Relaxed structures from a DFT study of interstitial W in LaAlO3 (R-3c)

They can include metastable forms and reference structures, such as a clean host or a free molecule. Learned potentials proposed many of the starting structures, and made any amorphous part.

A periodic cell (Al40La40O120W), relaxed in r2SCAN:
201
Lattice="-2.6844 -4.6495 13.1107 8.0532 7.7492 8.7405 -13.4219 1.5498 4.3702" pbc="T T T"
O 1.423 2.417 3.234
La -5.378 -0.005 3.297
La 0.025 0.015 3.294
O -1.256 2.186 3.277
O -2.774 -0.02 3.356
Al -13.357 1.584 4.409
Al -8.052 1.553 4.378
Al -2.684 1.55 4.371
O -2.572 3.123 5.411
La -0.023 3.09 5.448
O 2.776 3.123 5.387
La -2.68 -1.542 5.493
O -6.795 0.67 5.491
O -1.421 0.687 5.508
O -9.47 0.918 5.473
O -4.113 0.923 5.464
O 1.256 0.918 5.466
La -5.37 3.099 5.462
Al 2.626 4.611 6.457
Al -10.731 0.007 6.572
Al -5.374 0.008 6.56
Al 0 0.001 6.563
O 4.078 3.774 7.516
O -1.264 -0.924 7.65
O -9.316 -0.669 7.626
O -3.943 -0.658 7.627
La -2.696 1.548 7.643
O -9.307 3.731 7.649
O -3.952 3.734 7.639
O 1.368 3.738 7.62
O -1.291 3.944 7.585
O -6.626 3.983 7.623
O -6.639 -0.899 7.65
O -10.85 1.529 7.702
O -5.504 1.536 7.672
O -0.141 1.515 7.678
La -8.053 1.553 7.652
Al -8.061 -1.536 8.742
Al -2.689 -1.538 8.748
Al -10.737 3.102 8.742
Al -5.369 3.099 8.735
Al -0.064 3.07 8.705
W 4.026 5.426 8.742
O -4.113 -2.15 9.832
O -13.284 0.019 9.819
La -10.734 0.014 9.844
O -7.939 0.037 9.804
La -5.379 0.02 9.828
O -2.551 0.015 9.812
La -0.006 -0.011 9.835
O -1.449 2.439 9.809
O -6.792 2.462 9.826
O -5.232 4.644 9.81
La -2.675 4.649 9.829
La -8.042 4.658 9.817
O -0.072 4.679 9.794
O 1.252 7.111 9.838
O -1.428 -2.424 9.865
O -4.114 2.213 9.858
O 1.224 2.176 9.871
O -9.48 2.251 9.887
O -1.432 6.918 9.873
O 6.685 7.114 9.863
O 3.975 7.078 9.967
La 2.296 4.4 10.156
Al -5.382 -3.019 10.905
Al -2.687 1.543 10.917
Al -8.05 1.553 10.927
Al -5.311 6.158 10.906
Al -0.058 6.244 10.947
Al 5.427 6.241 11.026
O -3.907 -3.722 11.982
O -10.88 -1.561 12.044
O -0.132 -1.56 12.042
La -13.41 -1.544 12.01
La -8.05 -1.527 12.012
O -5.484 -1.54 12.039
La -2.678 -1.533 12.02
O -9.319 0.638 12.023
O 1.429 0.604 12.022
O -3.94 0.654 12.022
O -12.005 0.877 12
O -6.622 0.867 11.985
O -1.256 0.879 11.989
La -10.74 3.105 12.033
La -5.348 3.085 12.012
O -2.784 3.077 12.042
O -6.62 5.291 12.016
O -1.288 5.32 12.041
O -3.936 5.484 11.981
La -2.694 7.752 12.026
O -0.136 7.758 12.044
O -8.136 3.038 12.061
La -0.072 3.075 12.076
O 4.105 5.31 12.064
O 1.349 5.554 12.097
O -5.297 7.723 12.06
O 2.57 3.008 12.152
Al -10.744 -0.001 13.115
Al -5.362 0.005 13.11
Al 0.005 -0.007 13.106
Al -8.004 4.539 13.116
Al -2.689 4.655 13.117
Al 2.693 4.66 13.187
La -10.759 -3.081 14.212
La -5.366 -3.101 14.191
O -2.543 -3.061 14.176
O -7.969 -3.035 14.164
O -9.484 -0.864 14.24
O -4.101 -0.873 14.225
O -12.167 -0.649 14.203
O -6.787 -0.634 14.202
O -1.419 -0.621 14.204
O -10.622 1.544 14.185
La -8.056 1.531 14.214
La -2.697 1.548 14.215
La 2.691 1.54 14.203
O -5.226 1.565 14.181
O 0.135 1.576 14.159
O -6.764 3.751 14.225
O -1.415 3.776 14.225
O -9.445 3.925 14.226
O -4.098 4.012 14.207
O 1.266 4.026 14.241
La -5.347 6.215 14.197
O -2.575 6.225 14.188
La -0.01 6.209 14.214
O 2.822 6.227 14.206
O 3.957 3.788 14.253
O -7.869 6.157 14.266
O -4.077 8.457 14.268
Al -13.419 -1.539 15.307
Al -8.056 -1.55 15.297
Al -2.683 -1.547 15.291
Al -10.724 3.024 15.32
Al -5.364 3.099 15.3
Al 0.001 3.103 15.304
O -6.626 -2.248 16.338
O 1.413 2.416 16.342
O -9.314 -2.459 16.398
O -14.657 -2.435 16.414
O -11.992 -2.21 16.366
La -10.726 -0.017 16.395
O -8.167 -0.034 16.421
La -5.371 -0.011 16.38
O -2.822 -0.016 16.405
La -0.003 -0.004 16.361
O -6.625 2.176 16.384
O -1.264 2.183 16.375
O -9.311 2.383 16.374
O -3.943 2.442 16.369
La -8.071 4.646 16.395
O -5.512 4.633 16.415
O -0.142 4.633 16.427
O 5.235 4.628 16.435
La -2.684 4.655 16.398
La 2.68 4.663 16.392
O -3.945 6.836 16.397
O -6.614 7.083 16.39
Al 2.677 1.543 17.408
Al -8.044 1.54 17.482
Al -2.687 1.555 17.476
Al -5.366 6.198 17.488
O 2.799 3.196 18.443
O 1.265 0.893 18.53
O -7.911 3.12 18.537
O -2.541 3.12 18.55
La -13.409 -1.544 18.58
O -10.603 -1.533 18.553
O -12.162 0.662 18.598
O -6.789 0.673 18.598
O -1.438 0.67 18.574
O -9.466 0.902 18.574
O -4.108 0.918 18.567
La -5.369 3.1 18.566
La 0.018 3.108 18.57
O -4.109 5.312 18.596
O 1.258 5.369 18.59
O -6.788 5.571 18.59
O -1.427 5.578 18.581
Al -10.731 -0.004 19.664
Al -5.375 -0.003 19.652
Al -8.053 4.65 19.661
Al -2.689 4.654 19.665
La 3.074 1.803 20.438
O -0.184 1.596 20.698
O -9.319 3.727 20.723
O 1.393 3.828 20.739
O -6.638 3.977 20.739
O -1.289 4.003 20.74
O -10.874 1.526 20.758
La -8.04 1.544 20.75
O -5.477 1.528 20.776
La -2.705 1.538 20.767
O -3.954 3.741 20.758
Al -5.364 3.098 21.848
Al -0.049 3.213 21.849
O -9.402 2.199 22.868
O -6.765 2.433 22.923
La -7.98 4.679 22.887
O -5.269 4.676 22.923

A periodic cell (Al40La40O120W, charge -2), relaxed in r2SCAN:
201
Lattice="-2.6844 -4.6495 13.1107 8.0532 7.7492 8.7405 -13.4219 1.5498 4.3702" pbc="T T T"
O 1.419 2.406 3.217
La -0.01 -0.003 3.286
O -1.256 2.188 3.277
O -2.737 -0.039 3.376
Al -2.677 1.545 4.369
Al -13.362 1.575 4.404
Al -8.053 1.553 4.374
O -2.582 3.125 5.401
O 2.736 3.139 5.364
La -2.676 -1.544 5.453
O -6.799 0.678 5.499
O -1.42 0.693 5.523
O -9.47 0.919 5.472
O -4.113 0.921 5.462
O 1.256 0.911 5.463
La -5.371 3.097 5.46
La 0.01 3.102 5.453
Al 2.679 4.642 6.544
Al -10.733 0.007 6.571
Al -5.372 0.006 6.557
Al 0.002 0.002 6.566
O 4.085 3.64 7.455
O -6.639 -0.896 7.648
O -9.315 -0.671 7.619
O -3.944 -0.662 7.623
La -2.691 1.545 7.639
La -8.052 1.554 7.649
O -9.309 3.728 7.647
O -3.952 3.731 7.638
O 1.356 3.742 7.621
O -1.296 3.936 7.58
O -6.623 3.973 7.611
O -1.264 -0.925 7.655
O -10.84 1.524 7.709
O -5.497 1.533 7.671
O -0.137 1.513 7.683
Al -8.062 -1.535 8.739
Al -2.691 -1.543 8.742
Al -10.745 3.105 8.741
Al -5.369 3.097 8.736
Al -0.061 3.074 8.707
W 4.028 5.426 8.739
O -4.116 -2.154 9.826
O -13.282 0.014 9.827
La -10.736 0.019 9.846
O -7.95 0.046 9.79
La -5.379 0.018 9.831
O -2.558 0.014 9.808
La -0.008 -0.011 9.837
O -1.452 2.436 9.803
O -6.79 2.454 9.82
O -5.232 4.643 9.804
La -2.676 4.65 9.827
La -8.061 4.656 9.834
O -0.081 4.678 9.793
O 1.241 7.107 9.842
O -1.434 -2.425 9.87
O -4.114 2.211 9.857
O 1.221 2.175 9.873
O -9.479 2.266 9.896
O -1.437 6.92 9.875
O 6.696 7.107 9.86
O 3.967 7.21 10.025
La 2.328 4.419 10.128
Al -5.383 -3.025 10.903
Al -8.046 1.548 10.931
Al -2.687 1.545 10.916
Al -5.316 6.158 10.907
Al -0.054 6.241 10.944
Al 5.374 6.207 10.936
O -3.906 -3.725 11.977
La -8.05 -1.552 12.025
O -0.128 -1.564 12.044
La -13.421 -1.547 12.014
O -10.896 -1.549 12.036
O -5.468 -1.543 12.036
La -2.68 -1.54 12.018
O -9.322 0.636 12.02
O -3.93 0.65 12.023
O 1.431 0.604 12.025
O -6.609 0.843 11.971
O -12.009 0.876 11.998
O -1.252 0.876 11.981
La -10.725 3.12 12.034
La -5.376 3.089 12.023
O -2.78 3.077 12.038
O -6.611 5.291 12.008
O -1.29 5.325 12.038
O -3.934 5.478 11.976
La -2.695 7.749 12.025
La 2.692 7.742 12.017
O -0.138 7.756 12.046
O -8.088 3.004 12.087
La -0.048 3.087 12.053
O 4.097 5.316 12.072
O 1.344 5.55 12.1
O -5.289 7.721 12.057
O 2.582 3.001 12.154
Al -10.752 0.004 13.113
Al -5.356 -0.004 13.109
Al 0.005 -0.006 13.109
Al -8.037 4.601 13.114
Al -2.687 4.652 13.113
Al 2.692 4.659 13.179
O -8.019 -3.004 14.134
La -10.731 -3.09 14.198
La -5.384 -3.119 14.189
O -2.548 -3.064 14.169
O -4.098 -0.875 14.223
O -9.498 -0.842 14.25
O -12.177 -0.65 14.198
O -6.785 -0.636 14.202
O -1.422 -0.624 14.196
O -10.64 1.543 14.185
O -5.211 1.549 14.185
La -2.687 1.547 14.206
La 2.687 1.54 14.201
La -8.057 1.552 14.197
O 0.132 1.578 14.154
O -6.748 3.71 14.201
O -1.41 3.782 14.223
O -9.439 3.893 14.232
O -4.087 4.002 14.208
O 1.271 4.023 14.241
La -5.368 6.207 14.201
O -2.569 6.224 14.187
La -0.006 6.209 14.207
O 2.816 6.226 14.206
O 3.957 3.791 14.255
O -7.783 6.068 14.341
O -4.074 8.463 14.271
Al -2.687 -1.551 15.285
Al -13.42 -1.544 15.305
Al -8.061 -1.547 15.29
Al -10.725 3.025 15.319
Al -5.362 3.091 15.294
Al 0.002 3.102 15.3
O -6.628 -2.267 16.325
O 1.411 2.409 16.336
O -9.317 -2.453 16.401
O -14.656 -2.435 16.418
O -11.993 -2.211 16.364
La -10.728 -0.017 16.391
O -8.156 -0.046 16.431
La -5.369 -0.02 16.375
O -2.825 -0.014 16.394
La -0.01 -0.006 16.397
O -6.621 2.17 16.389
O -1.27 2.189 16.369
O -9.314 2.365 16.374
O -3.943 2.443 16.373
O -5.51 4.631 16.408
O -0.138 4.638 16.419
O 5.236 4.622 16.437
La -8.069 4.651 16.372
La -2.68 4.653 16.395
La 2.681 4.663 16.391
O -3.942 6.834 16.4
O -6.62 7.097 16.407
Al 2.676 1.541 17.412
Al -8.045 1.536 17.481
Al -2.684 1.551 17.476
Al -5.37 6.199 17.485
O 2.786 3.199 18.438
O -10.609 -1.532 18.55
O 1.271 0.885 18.52
O -7.915 3.113 18.542
La -13.415 -1.545 18.582
O -12.164 0.662 18.598
O -6.791 0.672 18.602
O -1.434 0.652 18.554
O -9.468 0.898 18.573
O -4.111 0.915 18.561
La -5.372 3.097 18.567
O -2.543 3.118 18.553
La 0.015 3.098 18.589
O -4.11 5.306 18.588
O 1.261 5.384 18.587
O -6.783 5.561 18.592
O -1.432 5.579 18.573
Al -10.735 -0.004 19.664
Al -5.373 -0.006 19.65
Al -8.056 4.648 19.661
Al -2.692 4.658 19.667
La 3.041 1.78 20.463
O -0.271 1.681 20.62
O -9.325 3.727 20.72
O 1.385 3.856 20.73
O -6.644 3.968 20.738
O -10.87 1.524 20.756
La -8.047 1.541 20.754
O -5.485 1.526 20.775
La -2.686 1.541 20.761
O -3.967 3.747 20.753
O -1.306 4.04 20.76
Al -5.367 3.098 21.848
Al -0.017 3.148 21.848
O -9.398 2.2 22.861
O -6.764 2.424 22.923
La -8.006 4.663 22.907
O -5.275 4.673 22.924

A periodic cell (Al40La40O120W, charge +6), relaxed in r2SCAN:
201
Lattice="-2.6844 -4.6495 13.1107 8.0532 7.7492 8.7405 -13.4219 1.5498 4.3702" pbc="T T T"
La -5.237 0.104 3.171
O -2.784 -0.024 3.306
La -0.014 0.012 3.286
O -1.28 2.196 3.254
O 1.408 2.367 3.266
Al -8.05 1.643 4.345
Al -2.665 1.552 4.38
O -6.691 0.793 5.448
O -2.556 3.111 5.435
O 2.815 3.106 5.43
La -2.654 -1.516 5.46
O -1.378 0.687 5.47
O -9.418 0.889 5.467
O -4.048 0.896 5.498
O 1.294 0.876 5.481
La -5.359 3.11 5.46
La -0.007 3.05 5.485
Al -5.304 0.043 6.586
Al 0.008 -0.008 6.563
Al -10.779 0.075 6.556
Al -2.688 4.615 6.568
Al 2.689 4.638 6.553
O -6.649 -0.916 7.595
O -1.273 -0.899 7.646
O -3.958 -0.717 7.631
O -3.97 3.735 7.636
O 1.411 3.744 7.626
O -9.351 3.765 7.63
O -6.668 3.953 7.645
O 4.103 3.974 7.623
O -10.816 1.494 7.699
O -5.482 1.522 7.704
O -0.12 1.527 7.671
La -8.029 1.603 7.655
La -2.662 1.551 7.657
O -1.288 3.946 7.652
O 2.561 6.187 7.658
La 5.399 6.189 7.669
Al 0.01 3.09 8.709
Al -8.012 -1.51 8.821
Al -2.654 -1.536 8.758
Al -10.73 3.054 8.759
Al -5.359 3.097 8.75
O -4.097 -2.189 9.841
O -13.307 0.006 9.826
O -7.947 0.036 9.769
O -2.561 0.024 9.81
La 0.008 -0.017 9.809
O -9.444 2.233 9.845
O 1.276 2.232 9.845
La -2.703 4.645 9.804
O -5.231 4.668 9.809
O 0.144 4.651 9.803
La 2.722 4.652 9.789
O 1.279 7.094 9.816
O 6.659 7.109 9.848
O -1.407 -2.418 9.86
La -10.764 0.006 9.882
La -5.346 0.037 9.862
O -4.076 2.249 9.879
O -6.765 2.45 9.855
O -1.392 2.453 9.858
La -8.038 4.626 9.865
O -1.416 6.859 9.865
O 3.973 6.882 9.85
Al -8.06 1.545 10.923
Al -2.673 1.54 10.931
Al -5.359 6.192 10.941
Al 0.008 6.193 10.856
Al 5.397 6.192 10.918
La 0.01 3.092 11.822
O -3.959 -3.789 11.997
La -13.442 -1.557 12.047
O -5.506 -1.582 12.036
La -2.687 -1.585 11.999
O -9.337 0.636 11.994
O -3.965 0.64 12.014
O 1.393 0.656 12.018
O -6.657 0.842 11.984
O -12.009 0.862 12.005
O -1.271 0.856 12.018
La -10.731 3.088 12.02
La -5.401 3.088 12.002
O -6.629 5.271 12.012
O -1.228 5.287 12.041
O 4.148 5.273 11.994
O -3.945 5.526 12.016
O 1.469 5.526 11.966
La -2.681 7.776 11.982
O -0.063 7.77 11.995
O -10.882 -1.575 12.055
O -0.13 -1.602 12.053
La -8.057 -1.538 12.057
O -8.175 3.072 12.051
O -2.754 3.055 12.111
O 2.545 3.077 12.068
O -5.49 7.714 12.063
Al -2.738 4.637 13.041
Al 2.792 4.645 13.045
Al -0.009 -0.071 13.055
Al -10.743 -0.004 13.111
Al -5.401 -0.024 13.096
Al -8.052 4.643 13.109
Al -5.362 9.292 13.112
La 0.442 6.49 13.843
La -2.829 1.427 14.139
La 2.856 1.464 14.134
O 0.075 1.62 14.127
O 2.808 6.238 14.131
La -10.734 -3.086 14.207
O -7.916 -3.087 14.18
La -5.332 -3.094 14.182
O -2.545 -3.074 14.164
O -9.452 -0.862 14.2
O -4.077 -0.843 14.212
O -6.774 -0.66 14.213
O -12.145 -0.645 14.22
O -1.387 -0.622 14.238
La -8.074 1.537 14.189
O -10.613 1.567 14.18
O -5.272 1.556 14.155
O -6.788 3.783 14.234
O -9.463 4.012 14.223
O 1.237 4.028 14.222
O -7.908 6.221 14.16
La -5.397 6.195 14.202
O -2.517 6.211 14.201
O -4.08 8.421 14.222
O 3.91 3.788 14.253
O -4.088 3.992 14.254
O -1.448 3.976 14.365
Al -13.42 -1.556 15.292
Al -2.68 -1.567 15.298
Al -8.053 -1.535 15.29
Al -5.433 3.049 15.269
W 0.052 3.015 15.298
Al -10.738 3.096 15.287
Al -1.398 5.509 15.317
O -1.262 6.955 16.278
O -14.694 -2.475 16.375
O -9.336 -2.415 16.356
O -6.654 -2.26 16.377
O -12.018 -2.235 16.365
La -10.728 -0.002 16.353
O -8.169 -0.025 16.412
La -5.393 -0.041 16.4
O -2.789 -0.041 16.425
O -6.667 2.179 16.371
O -1.281 2.198 16.362
O -4.008 2.306 16.395
O -9.345 2.405 16.385
O 1.402 2.475 16.399
La -8.034 4.632 16.364
O 5.259 4.628 16.437
O -0.238 4.687 16.391
O -3.948 6.801 16.406
O -6.624 7.058 16.358
La 0.011 -0.205 16.461
O -5.509 4.579 16.47
La 2.838 4.749 16.459
La -3.177 4.421 16.755
Al -2.736 1.435 17.545
Al -8.041 1.517 17.461
Al 2.746 1.514 17.541
Al -5.435 6.234 17.517
La -13.419 -1.553 18.55
O -10.635 -1.498 18.54
O -7.977 3.114 18.545
O 2.81 3.115 18.533
O -12.157 0.744 18.6
O -6.768 0.696 18.597
O -1.394 0.674 18.569
O -9.442 0.883 18.588
O -4.102 0.866 18.627
O 1.267 0.92 18.554
O -2.585 3.065 18.574
O 1.263 5.295 18.557
O -1.445 5.546 18.573
O -6.83 5.564 18.579
La -5.508 3.001 18.7
O -4.17 5.286 18.66
La 0.001 3.078 18.761
Al -10.741 0.011 19.662
Al -2.693 4.647 19.744
Al 2.686 4.64 19.667
Al -8.071 4.659 19.678
O 1.403 3.733 20.74
O -6.654 3.948 20.738
O -1.263 3.969 20.741
La -8.064 1.518 20.801
O -5.51 1.515 20.803
La -2.704 1.521 20.772
O -10.881 1.569 20.772
O -9.355 3.745 20.751
O -3.952 3.713 20.778
Al -5.367 3.091 21.873
Al 0.004 3.095 21.865
O -5.244 4.657 22.925
O -9.448 2.21 22.979
O -6.773 2.454 22.972
La -8.034 4.638 22.965

A periodic cell (Al40La40O120W, charge -1, atomic moments summing to 0.9 μB), relaxed in r2SCAN:
201
Lattice="-2.6844 -4.6495 13.1107 8.0532 7.7492 8.7405 -13.4219 1.5498 4.3702" pbc="T T T"
O 1.421 2.408 3.221
La 0.01 0.006 3.289
O -1.254 2.186 3.278
O -2.751 -0.031 3.371
Al -2.68 1.547 4.37
Al -13.359 1.579 4.406
Al -8.052 1.552 4.375
O -2.579 3.125 5.403
O 2.752 3.132 5.369
La -2.676 -1.542 5.475
O -6.798 0.674 5.497
O -1.42 0.693 5.519
O -9.47 0.919 5.472
O -4.114 0.923 5.463
O 1.255 0.913 5.462
La -5.371 3.097 5.461
La -0.009 3.095 5.45
Al 2.647 4.623 6.491
Al -10.732 0.006 6.571
Al -5.373 0.005 6.558
Al 0.002 0.001 6.565
O 4.077 3.706 7.479
O -6.638 -0.9 7.65
O -9.314 -0.673 7.619
O -3.942 -0.662 7.622
La -2.694 1.545 7.642
La -8.05 1.552 7.65
O -9.307 3.727 7.647
O -3.951 3.731 7.638
O 1.361 3.74 7.62
O -1.293 3.939 7.58
O -6.624 3.975 7.614
O -1.263 -0.928 7.653
O -10.842 1.525 7.707
O -5.498 1.532 7.673
O -0.137 1.512 7.681
Al -8.062 -1.537 8.74
Al -2.69 -1.542 8.745
Al -10.741 3.103 8.741
Al -5.37 3.098 8.735
Al -0.062 3.07 8.704
W 4.027 5.425 8.74
O -4.116 -2.152 9.828
O -13.281 0.017 9.823
La -10.735 0.016 9.845
O -7.945 0.043 9.794
La -5.379 0.018 9.829
O -2.556 0.014 9.808
La -0.01 -0.013 9.835
O -1.452 2.437 9.805
O -6.792 2.459 9.822
O -5.233 4.643 9.806
La -2.674 4.649 9.825
La -8.054 4.658 9.826
O -0.078 4.677 9.792
O 1.248 7.107 9.839
O -1.432 -2.426 9.869
O -4.116 2.212 9.86
O 1.221 2.173 9.872
O -9.481 2.26 9.893
O -1.433 6.921 9.874
O 6.692 7.11 9.861
O 3.977 7.143 10.002
La 2.311 4.409 10.142
Al -5.382 -3.024 10.903
Al -2.686 1.543 10.916
Al -8.048 1.55 10.929
Al -5.313 6.157 10.906
Al -0.055 6.241 10.945
Al 5.406 6.226 10.989
O -3.905 -3.724 11.979
O -10.886 -1.558 12.041
O -0.128 -1.564 12.043
La -13.413 -1.548 12.013
La -8.051 -1.541 12.017
O -5.476 -1.544 12.038
La -2.677 -1.538 12.018
O -9.319 0.635 12.021
O -3.934 0.65 12.023
O 1.432 0.602 12.023
O -12.005 0.875 11.997
O -6.614 0.854 11.976
O -1.252 0.876 11.982
La -10.73 3.116 12.034
La -5.362 3.086 12.017
O -2.781 3.075 12.04
O -6.616 5.292 12.011
O -1.289 5.322 12.038
O -3.935 5.478 11.976
La -2.694 7.75 12.024
La 2.685 7.74 12.025
O -0.135 7.756 12.044
O -8.111 3.02 12.076
La -0.059 3.08 12.063
O 4.101 5.312 12.068
O 1.346 5.551 12.099
O -5.29 7.721 12.059
O 2.577 3.002 12.153
Al -10.748 0 13.113
Al -5.359 0 13.108
Al 0.005 -0.008 13.106
Al -8.021 4.571 13.114
Al -2.688 4.653 13.114
Al 2.693 4.659 13.182
O -7.995 -3.02 14.146
La -10.745 -3.086 14.204
La -5.376 -3.115 14.19
O -2.547 -3.062 14.17
O -9.492 -0.853 14.246
O -4.102 -0.875 14.225
O -12.173 -0.649 14.199
O -6.787 -0.635 14.2
O -1.421 -0.622 14.199
O -10.63 1.543 14.183
La -8.055 1.542 14.204
La -2.692 1.547 14.209
La 2.689 1.539 14.201
O -5.219 1.558 14.181
O 0.133 1.577 14.154
O -6.757 3.731 14.212
O -1.412 3.78 14.224
O -9.443 3.91 14.228
O -4.093 4.007 14.207
O 1.269 4.024 14.241
La -5.359 6.213 14.198
O -2.572 6.225 14.185
La -0.008 6.208 14.209
O 2.819 6.226 14.204
O 3.958 3.791 14.255
O -7.822 6.116 14.31
O -4.075 8.46 14.27
Al -8.058 -1.55 15.292
Al -13.419 -1.543 15.305
Al -2.686 -1.55 15.286
Al -10.724 3.023 15.318
Al -5.363 3.095 15.296
Al 0.002 3.101 15.301
O -6.625 -2.26 16.328
O 1.412 2.409 16.336
O -9.314 -2.459 16.399
O -14.654 -2.438 16.416
O -11.99 -2.213 16.362
La -10.728 -0.019 16.392
O -8.161 -0.042 16.427
La -5.371 -0.015 16.377
O -2.825 -0.017 16.398
La -0.007 -0.006 16.376
O -6.623 2.172 16.385
O -1.267 2.184 16.369
O -9.311 2.373 16.371
O -3.943 2.441 16.369
La -8.07 4.649 16.381
O -5.512 4.632 16.412
O -0.139 4.633 16.423
O 5.236 4.623 16.437
La -2.681 4.653 16.397
La 2.68 4.66 16.39
O -3.942 6.833 16.399
O -6.614 7.093 16.402
Al 2.676 1.541 17.409
Al -8.044 1.537 17.481
Al -2.685 1.552 17.474
Al -5.367 6.198 17.487
O 2.792 3.197 18.438
O -10.607 -1.532 18.549
O 1.269 0.888 18.524
O -7.914 3.116 18.538
O -2.541 3.117 18.55
La -13.412 -1.546 18.579
O -12.164 0.662 18.599
O -6.791 0.673 18.601
O -1.439 0.657 18.559
O -9.468 0.9 18.571
O -4.11 0.917 18.562
La -5.371 3.097 18.566
La 0.017 3.1 18.58
O -4.11 5.307 18.593
O 1.258 5.377 18.59
O -6.785 5.566 18.592
O -1.43 5.577 18.577
Al -10.732 -0.005 19.663
Al -5.374 -0.005 19.65
Al -8.055 4.648 19.66
Al -2.69 4.654 19.665
La 3.058 1.79 20.449
O -0.231 1.634 20.651
O -9.322 3.725 20.721
O 1.39 3.839 20.733
O -6.64 3.969 20.737
O -1.296 4.019 20.749
O -10.871 1.523 20.757
La -8.045 1.541 20.752
O -5.48 1.525 20.776
La -2.694 1.536 20.763
O -3.96 3.742 20.755
Al -5.365 3.096 21.847
Al -0.032 3.178 21.847
O -9.399 2.198 22.863
O -6.764 2.428 22.923
La -7.993 4.669 22.898
O -5.272 4.674 22.921
